DFT results

crystal & space group & system & theory & remark & result & experiment \\
\hline
HgZnTe₂ & P3m1, #156 & neutral mercury on the tellurium site (next to 3 Hg and 1 Zn), periodic cell with 36 atoms & PBE0 & - & computed largest energy gap near the Fermi level 1.761 eV; computed electronic gap between occupied and empty levels 1.761 eV & - \\
SiC & Imm2, #44 & boron substitutional on carbon, +2.25% (110) epitaxial strain, dopant fraction 1/16 & r2SCAN meta-GGA & - & computed largest energy gap near the Fermi level 1.260 eV; computed electronic gap between occupied and empty levels 0.000 eV & undoped SiC (3C): band gap 2.3 eV (indirect; same value listed for 0 K and room temperature) \\
Y₂O₃ & R3̄c, #167 & arsenic substitutional on oxygen, 1/18 substitution & HSE06@PBE & - & computed largest energy gap near the Fermi level 2.007 eV; computed electronic gap between occupied and empty levels 1.198 eV; M_tot per cell 1 μB; largest on-site spin moment 0.272 μB & undoped Y2O3 (cubic, Ia-3): band gap 5.6 eV \\
X1-La₂SiO₅ & - & antimony substitutional on silicon, 1/4 substitution & r²SCAN+rVV10 & - & computed largest energy gap near the Fermi level 2.076 eV; computed electronic gap between occupied and empty levels 1.061 eV & La2SiO5 (P21/c): optical gap 4.94 eV (undoped, indirect Tauc plot, diffuse reflectance) \\
Mg₄GeSiO₈ & Ima2, #46 & - & HSE03 & - & computed largest energy gap near the Fermi level 4.923 eV; computed electronic gap between occupied and empty levels 4.923 eV & - \\
MgHgS₂ & R3m, #160 & arsenic substitutional on sulfur (next to 1 Hg and 3 Mg), 1/14 substitution & DFT (PBEsol) & doubtful: the moment doesn't fit the electron count, so bands are partly filled on this k-mesh & computed largest energy gap near the Fermi level 0.508 eV; computed electronic gap between occupied and empty levels 0.000 eV & - \\
NaCl-type RbBr & - & neutral interstitial bromine, periodic cell with 32 atoms & HSE06 hybrid DFT & doubtful: the cells may be in different spin or electronic states, so their differences needn't come from the stated change & computed largest energy gap near the Fermi level 4.157 eV; computed electronic gap between occupied and empty levels 0.730 eV; largest on-site spin moment 0.404 μB & undoped RbBr (rocksalt, Fm-3m): band gap 7.4 eV \\
Mg₂SSe & P3m1, #156 & bismuth substitutional on sulfur (site 1 of 2), 1/8 substitution & DFT (PBE) & doubtful: the moment doesn't fit the electron count, so bands are partly filled on this k-mesh & computed largest energy gap near the Fermi level 1.176 eV; computed electronic gap between occupied and empty levels 0.000 eV & - \\
Mg2CdZnO4 & P4/mmm & - & HSE06@PBE & - & computed largest energy gap near the Fermi level 1.621 eV; computed electronic gap between occupied and empty levels 1.621 eV & - \\
GeSi2O6 & C2 & Al substituting for Si, 12.5% Al & r2SCAN meta-GGA & - & computed largest energy gap near the Fermi level 4.899 eV; computed electronic gap between occupied and empty levels 0.037 eV & - \\
sillimanite (Al₂SiO₅) & Pnma, #62 & - & DFT (PBEsol) & - & computed largest energy gap near the Fermi level 5.001 eV; computed electronic gap between occupied and empty levels 5.001 eV & band gap 9.1 eV (single crystal, XPS valence edge plus core-level electron energy loss onset) \\
MgZnO₂ & P3m1, #156 & nickel substitutional on zinc, 1/9 substitution & HSE06 hybrid DFT & doubtful & computed largest energy gap near the Fermi level 2.152 eV & Mg0.5Zn0.5O (alloy): band gap 4.5 eV (film, metastable solid solution) \\
GeSi₅ & P3̄m1, #164 & carbon substitutional on germanium, 1/6 substitution & HSE06@PBE & - & computed largest energy gap near the Fermi level 1.109 eV; computed electronic gap between occupied and empty levels 1.109 eV & - \\
GaAl₅N₆ & Cm, #8 & - & PBE0@PBE & - & computed largest energy gap near the Fermi level 5.558 eV; computed electronic gap between occupied and empty levels 5.558 eV & - \\
Cd₂Sb₂Te₅ & P3̄m1, #164 & - & r²SCAN+D3(BJ) & - & computed largest energy gap near the Fermi level 0.245 eV; computed electronic gap between occupied and empty levels 0.000 eV & - \\
CsKF₂ & P4/mmm, #123 & neutral vacant fluorine site (next to 4 Cs and 2 K), periodic cell with 32 atoms & vdW-DF2 & - & computed largest energy gap near the Fermi level 4.642 eV; computed electronic gap between occupied and empty levels 0.000 eV & - \\
K₂NaCl₃ & P3̄m1, #164 & neutral vacant sodium site, -1.2% biaxial strain in the (0001) plane (cubic {111}), 24-atom supercell & HSE06 hybrid DFT & - & computed largest energy gap near the Fermi level 6.114 eV; computed electronic gap between occupied and empty levels 0.000 eV; M_tot per cell 1 μB; largest on-site spin moment 0.125 μB & - \\
Al8Se7S & P3m1 & Te substituting for Se (site 4 of 7), 1 in 28 & rSCAN & - & computed largest energy gap near the Fermi level 1.455 eV; computed electronic gap between occupied and empty levels 1.455 eV & - \\
SnSiC2 & P3m1 & - & DFT (PBE) & - & computed largest energy gap near the Fermi level 1.082 eV; computed electronic gap between occupied and empty levels 1.082 eV & - \\
Ge₂Si₃ & Cm, #8 & phosphorus substitutional on silicon (site 4 of 6), 1/18 substitution & r2SCAN meta-GGA & - & computed largest energy gap near the Fermi level 0.661 eV; computed electronic gap between occupied and empty levels 0.000 eV & - \\
ZrTiO₄ & Pmc2₁, #26 & - & r2SCAN meta-GGA & - & computed largest energy gap near the Fermi level 3.196 eV; computed electronic gap between occupied and empty levels 3.196 eV & ZrTiO4 (alloy, Pbcn): band gap 3.65 eV (diffuse reflectance at room temperature) \\
Ga₂SeS & P6₃mc, #186 & ε_biaxial = -1.5%, strain plane (0001) & r2SCAN meta-GGA & - & computed largest energy gap near the Fermi level 1.705 eV; computed electronic gap between occupied and empty levels 1.705 eV & - \\
GaSc₅N₆ & P6̄m2, #187 & neutral vacant scandium site (site 2 of 3), periodic cell with 36 atoms & HSE06 hybrid DFT & doubtful: the moment doesn't fit the electron count, so bands are partly filled on this k-mesh & computed largest energy gap near the Fermi level 1.537 eV; computed electronic gap between occupied and empty levels 0.000 eV; M_tot per cell 2.5 μB; largest on-site spin moment 0.441 μB & - \\
zinc-blende CdSe & F4̄3m, #216 & indium substitutional on cadmium, 1/16 substitution & HSE06+D3(BJ) & doubtful & computed largest energy gap near the Fermi level 1.133 eV; M_tot per cell 0.999 μB & undoped CdSe (zincblende, F-43m): band gap 1.7 eV (300 K) \\
ZnSiN₂ & P3m1, #156 & - & HSE06@PBE & - & computed largest energy gap near the Fermi level 2.076 eV; computed electronic gap between occupied and empty levels 2.076 eV & - \\
Pb3ZrTi2O9 & P4mm & - & DFT (PBEsol) & - & computed largest energy gap near the Fermi level 1.627 eV; computed electronic gap between occupied and empty levels 1.627 eV & - \\
Ga₃PAs₂ & Imm2, #44 & nitrogen substitutional on phosphorus, 1/5 substitution & HSE06@PBE & - & computed largest energy gap near the Fermi level 1.206 eV; computed electronic gap between occupied and empty levels 1.206 eV & - \\
Li₂S & Immm, #71 & ε_biaxial = +3.6%, strain plane (110) & HSE06 hybrid DFT & - & computed largest energy gap near the Fermi level 4.247 eV; computed electronic gap between occupied and empty levels 4.247 eV & - \\
SnO & - & neutral vacant oxygen site in a sheet, periodic cell with 36 atoms & DFT (PBEsol) & - & computed largest energy gap near the Fermi level 1.365 eV; computed electronic gap between occupied and empty levels 1.365 eV & - \\
TiO₂ & Fd3̄m, #227 & nitrogen substitutional on oxygen, 1/16 substitution & PBE+U & - & computed largest energy gap near the Fermi level 2.556 eV; computed electronic gap between occupied and empty levels 0.000 eV & undoped TiO2 (anatase, I41/amd): band gap 3.2 eV (bulk) \\
low cristobalite (SiO₂) & - & fluorine substitutional on oxygen, with 6.25% fluorine & PBE+D3(BJ) & - & computed largest energy gap near the Fermi level 3.356 eV; computed electronic gap between occupied and empty levels 0.000 eV & undoped SiO2 (phase not stated): band gap 9.0 eV (indirect) \\
HfZrO₄ & Cmmm, #65 & - & DFT-LDA & - & computed largest energy gap near the Fermi level 3.493 eV; computed electronic gap between occupied and empty levels 3.493 eV & - \\